CdMg3S3Se [No. 25] | revPBE0 | calculated direct gap Eg,dir 4.227 eV
ZrSn2Se3S3 [No. 146] | rev-vdW-DF2 | E_f -0.73 eV/atom
AuC2N3 [Cmcm] | LC-ωPBE | calculated VBM–CBM gap 8.29 eV
fluorite titania | HSE06 | calculated VBM–CBM gap 2.64 eV [measured: TiO2 (phase not stated): band gap = 3.03 eV (300 K)]
Ge3Sn4 [No. 164] | BEEF-vdW (remark: doubtful: it includes the strain energy of another functional's geometry) | E_f 0.21 eV/atom
C16H11ClO [No. 1] | G0W0+BSE | EB of the lowest-lying direct exciton 1.864 eV | energy of the lowest optically active exciton 3.387 eV
ScCuAlSn [No. 47] | PBEsol (remark: without LO-TO splitting) | ω_max(Γ) 317 cm^-1
ZnGaAlO4 [I-4] | LDA | calculated VBM–CBM gap 2.64 eV
iron distannide [No. 70], ferromagnetic (001) planes stacked antiferromagnetically | r2SCAN | D(E) averaged from about 0.4 eV below to about 0.4 eV above EF 0.527 states/eV per atom | maximum atom-resolved spin moment 2.296 Bohr magnetons [measured: FeSn2 (I4/mcm): ordered moment = 1.7 μB (for Fe, 5 K, magnetic structure in MAGNDATA)]
AlB2-type NbB2 [P6/mmm], +2.4% biaxial strain in the (10-10) plane | SG4 | D(E) averaged from about 0.2 eV below to about 0.2 eV above EF 0.363 states/eV per atom | mean Fermi speed 7.843 10⁵ m/s | strain energy 20.25 meV/atom | mean in-plane stress σ∥ (positive = tensile) 14.44 GPa
V6WNb [P4/mmm] | WC | D(E) averaged from about 0.2 eV below to about 0.2 eV above EF 1.646 states/eV per atom
hexagonal close-packed titanium | SCAN | D(E) averaged from about 0.2 eV below to about 0.2 eV above EF 0.957 states/eV per atom | mean Fermi speed 3.081 10⁵ m/s
InAl3P2As2 [Cmm2], on the lattice of GaAl3P2As2 | DD-RSH-CAM | calculated VBM–CBM gap 1.95 eV
Ag4Ge2S4TeSe [No. 8], (001) in-plane biaxial strain of +2% | r2SCAN | calculated VBM–CBM gap 0.77 eV
LaZnPO [R-3m] | r2SCAN | calculated direct gap Eg,dir 1.465 eV [measured: LaZnPO (P4/nmm): band gap = 1.5 eV (approximate)]
Ag8Cu [C2/m] | EAM (force field) (remark: without LO-TO splitting) | ω_max(Γ) 181 cm^-1